Computed values

According to rVV10, mackinawite (FeS) (P4/nmm, no. 129) (fixed FeSe cell) (remark: doubtful) has a mean distance to the nearest neighbour of 2.202 Å and a mean distance from the S site to its 4 nearest neighbours of 2.202 Å. According to PBE+D3(BJ), 1T-IrTe2 has a density of states within about 0.2 eV of the Fermi level of 0.569 states/eV per atom, a mean Fermi velocity of 6.113 10⁵ m/s and an energy relative to the pyrite structure of -3.310 meV/atom. At the DFT-PBE level, PtCoNi2Ge2Si2 (Pm, no. 6) (-1.5% (010) biaxial strain) shows a volume of 13.5 Å³ per atom. According to DFT (LDA), SiSn (P2/c) has a density of states within about 0.2 eV of the Fermi level of 0.450 states/eV per atom and a mean Fermi velocity of 9.280 10⁵ m/s. According to DFT (r2SCAN), MoTaSnSe6 (P3m1, no. 156) (4 GPa) has a density of states within about 0.2 eV of the Fermi level of 0.328 states/eV per atom. According to PET-MAD-S 1.6 (machine-learned potential), PbHgSe2 (R-3m, no. 166) (remark: without LO-TO splitting) has a highest zone-center phonon of 145 cm⁻¹. At the DFT-PBE level, Mn6FePd (Pm-3) (remark: not the ground state) shows a spin polarisation near the Fermi level of 10.02 %, a largest spin moment on one atom of 1.246 μB, a shear modulus (Hill average) of 77.43 GPa, a Young's modulus (Hill average) of 209.3 GPa, an elastic constant C11 of 423.1 GPa and an elastic constant C12 of 140.7 GPa. At the DFT-PBE level, La4PdCoO8 (C2/m, no. 12) shows a volume of 15.1 Å³ per atom. At the SevenNet-0 (machine-learned potential) level, Ta2AgCu3 (P3m1, no. 156) shows a volume of 15.5 Å³ per atom. According to DFT-PBE, K3Cl2Br (P-3m1, no. 164) (-2% (0001) biaxial strain) has a volume of 30.0 Å³ per atom. According to DFT-PBEsol, Ru2Co3Ni3 (P-4m2, no. 115) has a density of 10.39 g/cm³, a mean distance to the nearest neighbour of 2.498 Å, a lattice constant a of 3.543 Å, a lattice constant c of 7.066 Å and a mean distance from the Ru site to its 12 nearest neighbours of 2.503 Å. According to LDA (VWN), CrSb (P63/mmc, no. 194) (fixed CrAs cell) has a calculated band gap of 0.00 eV. At the r²SCAN+rVV10 level, Sn3ZnO4 (Pmm2, no. 25) shows a calculated smallest direct gap of 1.896 eV. At the DFT-PBEsol level, ordered Sc0.8Al0.2N (R-3m, no. 166) (-1.2% [0001] uniaxial strain) shows a lattice constant a of 3.120 Å, a lattice constant c of 37.50 Å, a density of 4.362 g/cm³, a mean distance to the nearest neighbour of 2.183 Å, a shortest distance from N to its first shell of neighbours of 2.115 Å and a longest distance from N to its first shell of neighbours of 2.215 Å. According to PBE+D3(BJ), FeTaS4 (P-6m2, no. 187) has a magnetic moment of 0.24 μB per atom. At the rSCAN level, PdAuSn8 (C222, no. 21) (+1.6% (010) biaxial strain) (remark: doubtful) shows an energy relative to the unstrained cell of 3.887 meV/atom. At the MS2 level, BaPbZr2O6 (P4mm, no. 99) shows a calculated smallest direct gap of 3.604 eV. At the DFT-PBEsol level, 21R-SiC (+4.5% shear deformation between [0001] and [1-100]) shows a hole mass (harmonic mean over directions) of 0.583 m_e, an energy relative to the unstrained cell of 10.50 meV/atom and a shear stress of 7.217 GPa. Experimentally, unstrained SiC (phase not stated) has a hole mass of 1 m_e (mean value). At the rev-vdW-DF2 level, Ge2Ga2S5 (P-3m1) shows a formation energy of -0.51 eV per atom. According to rev-vdW-DF2, rhombohedral WS2 (-1% (10-10) biaxial strain) has an energy relative to the unstrained cell of 1.904 meV/atom and a mean in-plane stress, positive in tension of -1.612 GPa. At the RPBE level, ordered Mg0.75Zn0.25O (Pm-3m, no. 221) (-1.2% [111] uniaxial strain) shows a volume of 10.1 Å³ per atom. According to DFT-PBEsol, TlInSSe (P4/mmm, no. 123) has a density of states within about 0.2 eV of the Fermi level of 0.502 states/eV per atom and a mean Fermi velocity of 7.227 10⁵ m/s. According to PET-OMat-S (machine-learned potential), In4PAs3 (P3m1) has an elastic constant C44 of 22.62 GPa, a Poisson's ratio (Hill average) of 0.275, a Vickers hardness (empirical estimate) of 3.956 GPa, a longitudinal speed of sound in a polycrystal of 4.054 km/s, a transverse speed of sound in a polycrystal of 2.257 km/s and an elastic Debye temperature of 243.9 K. At the DFT-PBEsol level, Sn6C5Ge (P3m1, no. 156) (8 GPa) shows a density of states within about 0.4 eV of the Fermi level of 0.152 states/eV per atom. At the DFT (LDA) level, rhombohedral LaAlO3 (+3% (0001) biaxial strain) shows a lattice constant a of 5.468 Å, a lattice constant c of 12.77 Å, a density of 6.444 g/cm³, a mean distance to the nearest neighbour of 2.034 Å, a shortest distance from O to its first shell of neighbours of 1.919 Å and a longest distance from O to its first shell of neighbours of 1.919 Å. As measured, unstrained LaAlO3 (pseudocubic perovskite, R-3c) has a density of 6.51 g/cm³ (single crystal, 298 K). As measured, unstrained LaAlO3 (rhombohedrally distorted perovskite, R-3c) has a = 3.79 Å (pseudo-cubic cell). At the GW (G₀W₀@PBE) level, 2H-WSe2 (P63/mmc, no. 194) (remark: doubtful) shows a calculated smallest direct gap of 2.130 eV. Experiment gives WSe2 (P63/mmc) a smallest direct gap of 1.69 eV (0 K, reflectance of the A exciton). According to DFT-PBEsol, ordered PbS0.5Se0.5 (R-3m, no. 166) (+0.5% (0001) biaxial strain) has a strain normal to the (0001) plane of -0.544 %. At the PBEsol+SOC level, ordered Sn0.5Ge0.5 (I-4m2, no. 119) (6 GPa) shows a volume of 21.1 Å³ per atom. According to DFT-PBE, ordered RuSn0.75Si0.25 (R3, no. 146) has a volume of 16.6 Å³ per atom. According to PBE+D3(BJ), Bi3InSe3Te3 (R3m) has a formation energy of -0.31 eV per atom. According to SevenNet-0 (machine-learned potential), ordered Ga0.6Al0.4Sb (Imm2, no. 44) has a formation energy of -0.16 eV per atom. At the DFT-PBE level, YNi2B2C (I4/mmm, no. 139) shows a volume of 10.9 Å³ per atom.